DFT results

When a neutral sulfur monovacancy (V_S) in pyrite CoS2 (simulation box of 24 atoms) is calculated with DFT (PBEsol), the DOS near E_F (about ±0.4 eV) is 0.661 states/eV per atom, the total spin moment per cell is 0.000 Bohr magnetons and the largest local spin magnetic moment μ_spin is 0.000 Bohr magnetons.
When ordered In0.5Ga0.5N [P3m1] is calculated with HSE06@PBE, the calculated largest energy gap near the Fermi level is 1.380 eV and the calculated gap between the highest occupied and lowest unoccupied levels is 1.380 eV. In the lab, In0.5Ga0.5N (alloy, wurtzite, P63mc) shows a band gap of 1.75 eV (film, 295 K, optical absorption).
When ordered PtCuTe1.5S0.5 [I4/mmm] is calculated with r2SCAN meta-GGA, the calculated band gap is 0.00 eV.
We ran r2SCAN meta-GGA on Ag4AuCuSn6 [R-3] and found that its density ρ is 8.705 g/cm^3, its ⟨d_NN⟩ is 2.751 Å, its a-axis length is 7.501 Å, its unit cell dimension c is 16.49 Å, its avg. distance from Au to its 8 NNs is 2.871 Å and its avg. distance from Ag to its 8 NNs is 2.836 Å.